Calculated properties

Task: estimate the GGA-PBEsol result for TaRu3 [#139] (on the lattice of WRu3).
Answer: D(E) averaged from about 0.2 eV below to about 0.2 eV above EF 0.984 states/eV per atom, ⟨vF⟩ 4.704 10⁵ m/s, orientationally averaged unscreened plasma frequency 7.145 eV, intraband plasma frequency ωp (E ∥ ab) 7.136 eV, bare c-axis plasma frequency ωp,c 7.162 eV and direction-averaged resistivity scaling figure of merit (ρ0λ) 5.601 10⁻¹⁶ Ω m²

Task: estimate the optB88-vdW result for CsZn4BiAs2 [P4/mmm] (at 0.5 GPa).
Answer: D(E) averaged from about 0.2 eV below to about 0.2 eV above EF 0.138 states/eV per atom

Experiment gives unstrained Fe3Ge (Pm-3m) an ordered moment of 2.2 μB (for Fe, magnetization and Mossbauer spectroscopy).
Task: estimate the GGA-PBEsol result for Fe3Ge [#221] (+0.8% biaxial strain in the (001) plane).
Answer: D(E) averaged from about 0.2 eV below to about 0.2 eV above EF 0.767 states/eV per atom, ⟨vF⟩ 2.396 10⁵ m/s, spin polarisation in the vicinity of the Fermi level -64.16 %, highest spin moment of any atom 2.197 μ_B, E(ε) − E(0) 0.663 meV per atom and half-trace of the in-plane stress tensor (compression negative) 1.158 GPa

Q: What does HSE give for Ti3Cu4Ga2 [#189]?
A: The D(E) averaged from about 0.2 eV below to about 0.2 eV above EF is 0.363 states/eV per atom.

Q: What does MS1 give for Ag5Al3 [#65]?
A: The D(E) averaged from about 0.2 eV below to about 0.2 eV above EF is 0.204 states/eV per atom.

Task: estimate the HISS result for HfTi3C4 [#65] (on the lattice of NbTi3C4).
Answer: D(E) averaged from about 0.2 eV below to about 0.2 eV above EF 0.083 states/eV per atom

Q: What does r²SCAN give for V2CuGa [#123]?
A: The D(E) averaged from about 0.2 eV below to about 0.2 eV above EF is 0.803 states/eV per atom, the ⟨vF⟩ is 3.416 10⁵ m/s, the orientationally averaged unscreened plasma frequency is 5.101 eV, the intraband plasma frequency ωp (E ∥ ab) is 5.619 eV, the bare c-axis plasma frequency ωp,c is 3.862 eV and the direction-averaged resistivity scaling figure of merit (ρ0λ) is 8.106 10⁻¹⁶ Ω m².

Task: estimate the PBEsol+SOC result for HoCo3B2 [#191] (+3% uniaxial strain along [11-20]) (remark: doubtful: the cells may be in different spin or electronic states, so their differences needn't come from the stated change).
Answer: D(E) averaged from about 0.2 eV below to about 0.2 eV above EF 1.167 states/eV per atom and magnitude of the largest atomic orbital magnetic moment 3.954 μ_B

Task: estimate the SG4 result for In3GaP2Sb2 [#160].
Answer: D(E) averaged from about 0.2 eV below to about 0.2 eV above EF 0.038 states/eV per atom

Task: estimate the r²SCAN-L result for Hf3Te2 [I4/mmm] (+1.5% biaxial strain in the (001) plane).
Answer: D(E) averaged from about 0.2 eV below to about 0.2 eV above EF 0.509 states/eV per atom

Task: estimate the LDA (VWN)+SOC result for C15 NbCo2.
Answer: D(E) averaged from about 0.2 eV below to about 0.2 eV above EF 1.599 states/eV per atom

Q: What does HISS give for HfZr2Ni [P4/mmm]?
A: The D(E) averaged from about 0.2 eV below to about 0.2 eV above EF is 0.877 states/eV per atom and the ⟨vF⟩ is 3.075 10⁵ m/s.

Q: What does DFT-LDA give for BaIr2Cu [#160]?
A: The D(E) averaged from about 0.2 eV below to about 0.2 eV above EF is 1.079 states/eV per atom and the ⟨vF⟩ is 2.423 10⁵ m/s.

Q: What does SCAN+rVV10 give for Mg3Zr [#123]?
A: The D(E) averaged from about 0.2 eV below to about 0.2 eV above EF is 0.582 states/eV per atom and the ⟨vF⟩ is 5.148 10⁵ m/s.

Task: estimate the HSE result for YNi4Ga [Cmmm].
Answer: D(E) averaged from about 0.2 eV below to about 0.2 eV above EF 0.338 states/eV per atom, isotropic shear modulus μ (Hill approximation) 64.87 GPa, VRH Young's modulus 169.5 GPa, VRH Poisson's ratio 0.306, speed of sound (longitudinal, polycrystalline) 5.439 km s⁻¹ and transverse wave speed cT in a polycrystalline solid 2.873 km s⁻¹

Task: estimate the HSE result for Au2AgSn2 [#164].
Answer: D(E) averaged from about 0.2 eV below to about 0.2 eV above EF 0.290 states/eV per atom

Task: estimate the GGA-PBEsol result for BaEu4Cd [#123] (on the lattice of BaEu4Y).
Answer: D(E) averaged from about 0.2 eV below to about 0.2 eV above EF 1.639 states/eV per atom, spin polarisation in the vicinity of the Fermi level 49.55 % and highest spin moment of any atom 7.360 μ_B

Task: estimate the LAK result for VNb2CN2 [Amm2] (on the lattice of TaNb2CN2).
Answer: D(E) averaged from about 0.2 eV below to about 0.2 eV above EF 0.567 states/eV per atom

Task: estimate the TM result for PdCoO2 delafossite (at 2.5 GPa).
Answer: D(E) averaged from about 0.2 eV below to about 0.2 eV above EF 0.131 states/eV per atom

Q: What does WC give for RhPdAg4 [#47]?
A: The D(E) averaged from about 0.2 eV below to about 0.2 eV above EF is 0.581 states/eV per atom, the spin polarisation in the vicinity of the Fermi level is -22.67 % and the highest spin moment of any atom is 0.444 μ_B.

Task: estimate the HSE result for PbGe4C [I-4m2] (at 3 GPa).
Answer: D(E) averaged from about 0.2 eV below to about 0.2 eV above EF 0.192 states/eV per atom

Q: What does HISS give for Nb2Ru [#164]?
A: The D(E) averaged from about 0.2 eV below to about 0.2 eV above EF is 0.283 states/eV per atom, the isotropic shear modulus μ (Hill approximation) is 113.6 GPa, the VRH Young's modulus is 296.0 GPa, the elastic stiffness c11 is 393.4 GPa, the elastic stiffness c12 is 159.1 GPa and the elastic stiffness c13 is 193.4 GPa.

Task: estimate the SG4 result for CaLu2SbN [#123] (on the lattice of CaLa2SbN).
Answer: D(E) averaged from about 0.2 eV below to about 0.2 eV above EF 0.890 states/eV per atom

Task: estimate the GGA-PBEsol result for TiV2C2 [#71].
Answer: D(E) averaged from about 0.2 eV below to about 0.2 eV above EF 0.394 states/eV per atom, isotropic shear modulus μ (Hill approximation) 149.4 GPa, VRH Young's modulus 364.7 GPa, orientationally averaged unscreened plasma frequency 3.595 eV, direction-averaged resistivity scaling figure of merit (ρ0λ) 15.27 10⁻¹⁶ Ω m² and VRH Poisson's ratio 0.221